Simulation summary

LiPtAl2 (Fm-3m, cubic), at the lattice parameters of LiPtGa2 by DFT-LDA (remark: without LO-TO splitting) => highest optical phonon frequency at Γ 419 cm-1
HfAu2Zn (Fm-3m) by PET-OMAD-S (machine-learned potential) (remark: without LO-TO splitting) => highest optical phonon frequency at Γ 130 cm-1
cubic Mg2Sn by SCAN (remark: without LO-TO splitting) => highest optical phonon frequency at Γ 221 cm-1; vs expt.: highest zone-centre phonon = 221 cm⁻¹ (antifluorite, ceramic, 300 K, Raman spectroscopy)
TiHfCO (P4/mmm, tetragonal) by SevenNet-0 (machine-learned potential) (remark: without LO-TO splitting) => highest optical phonon frequency at Γ 490 cm-1
NbTiCN (P3m1) by GGA-PBEsol (remark: without LO-TO splitting) => highest optical phonon frequency at Γ 685 cm-1
HfZr2N3 (I4/mmm, tetragonal) by GGA-PBEsol (remark: without LO-TO splitting) => highest optical phonon frequency at Γ 516 cm-1
L11 PtCu, +3% biaxial strain parallel to (0001), zero out-of-plane strain by r²SCAN (remark: without LO-TO splitting) => highest optical phonon frequency at Γ 217 cm-1
MgZn2S2Se (I-4m2, tetragonal) by PET-OMat-S (machine-learned potential) (remark: without LO-TO splitting) => highest optical phonon frequency at Γ 350 cm-1
InSb (F-43m, cubic), at the lattice parameters of GaSb by GGA-PBE (remark: without LO-TO splitting) => highest optical phonon frequency at Γ 213 cm-1; vs expt.: unstrained InSb (zincblende, F-43m): highest zone-centre phonon = 179.6 cm⁻¹ (300 K, polarized micro-Raman)
half-Heusler LiZnN, at 5 GPa by DFT-LDA (remark: without LO-TO splitting) => highest optical phonon frequency at Γ 523 cm-1
ZrTi2NbN4 (P4mm) by r²SCAN (remark: without LO-TO splitting) => highest optical phonon frequency at Γ 606 cm-1
L10 TiAl, at 20 GPa by DFT-LDA (remark: without LO-TO splitting) => highest optical phonon frequency at Γ 398 cm-1
InScN2 (P3m1, trigonal) by GGA-PBE (remark: without LO-TO splitting) => highest optical phonon frequency at Γ 549 cm-1
antifluorite Mg2Ge, at 3 GPa by PET-OMAD-S (machine-learned potential) (remark: without LO-TO splitting) => highest optical phonon frequency at Γ 269 cm-1
KLaS2 (R-3m, rhombohedral), ε_biax = +4.5% in the (0001) plane by GGA-PBEsol (remark: without LO-TO splitting) => highest optical phonon frequency at Γ 220 cm-1
MgZnSn (F-43m, cubic) by DFT-LDA (remark: without LO-TO splitting) => highest optical phonon frequency at Γ 205 cm-1